First-principles data

Within SOGGA, rhombohedral HgCd₃Se₂Te₂ (space group R3m) ((10-10)-plane biaxial strain: -1%) is found to have a volume of 30.7 Å^3/atom.

Within rVV10, monoclinic ordered InSe₁.₂₅S₀.₇₅ (space group Cm) (Cm chemical order, 52% hetero-pairs) is found to have a volume of 25.8 Å^3/atom.

Within PET-OMAD-S (machine-learned potential), orthorhombic YZn₂Ga (space group Cmcm) is found to have a volume of 17.7 Å^3/atom.

Within GGA-PBEsol, tetragonal Zn₂SnMg₂Se₅ (space group I4mm) is found to have a volume of 20.9 Å^3/atom.

Sn4Ta4TeSe3 (space group I4mm) (-1% biaxial strain in the (001) plane) was studied in r²SCAN+D3(BJ), where its volume equals 22.7 Å^3/atom.

trigonal BaTlO₆I (space group P312) was studied in r²SCAN-L, where its volume equals 16.8 Å^3/atom.

Within r²SCAN+D3(BJ), tetragonal Sb₃S₃O₂ (space group I4/mmm) ((001)-plane biaxial strain: -1.5%) is found to have a volume of 18.4 Å^3/atom.

In3GaPAs3 (space group Cm) (-1% biaxial strain in the (001) plane) was studied in GGA-PBEsol, where its volume equals 25.8 Å^3/atom.

Within r2SCAN meta-GGA, Hf3Fe (space group Pm-3n) (remark: not the ground state) is found to have a volume of 19.5 Å^3/atom.

C4H3BrN2 (space group P21/c) (at 1 GPa) was studied in r²SCAN+D4, where its volume equals 11.4 Å^3/atom. Measurements on C4H3BrN2 (P21/c) at ambient pressure find a volume of 12.61 Å³/atom (193 K, diffraction).

monoclinic HfTiTa₂Si₈ (space group P2) was studied in GGA-PBEsol, where its volume equals 14.5 Å^3/atom.

Within GGA-PBEsol, tetragonal TaFe₂Al (space group P4/mmm) is found to have a volume of 12.7 Å^3/atom.

Mg4CdZnS6 (space group P2/m) (at 8 GPa) was studied in GGA-PBEsol, where its volume equals 16.2 Å^3/atom.

cubic CsRbV₂N₄ (space group F-43m) ((001)-plane biaxial strain: -1.2%) was studied in PET-OMat-S (machine-learned potential), where its volume equals 18.1 Å^3/atom.

Within DFT-LDA, tetragonal TaMoRu₃Co₃ (space group P-4m2) is found to have a volume of 12.5 Å^3/atom.

Within PET-OMat-S (machine-learned potential), hexagonal MgCo₆As₄ (space group P-6m2) is found to have a volume of 13.0 Å^3/atom.